Simulation summary

We ran r2SCAN on Dion–Jacobson CsBa2Nb3O10 and found that its calculated bandgap energy is 1.88 eV. Experimentally, it has an optical gap of 3.25 eV (with about 10% of Ba₃Nb₅O₁₅ in the sample, at an unstated temperature, by diffuse reflectance, on a powder).
When KHg2Tl2 [I4/mmm] is calculated with isotropic Eliashberg theory in PBEsol, with spin-orbit coupling, the T_c (iso. Eliashberg, w/ SOC) is 3.3 K.
We ran r2SCAN on Sr3O2(O2) [Cm] and found that its heat of formation is -2.57 eV per atom.
When ordered BSe0.5S0.5 [R3m] is calculated with r2SCAN+rVV10, the largest principal effective mass of holes is 1.49 m_e, the separation ΔE between the top valence band and the next lower band at the hole band edge is 1.01 eV, the smallest vertical gap to the next band up among states near the conduction band edge is 0.60 eV and the minimum splitting between the top two valence bands near the VBM is 0.91 eV.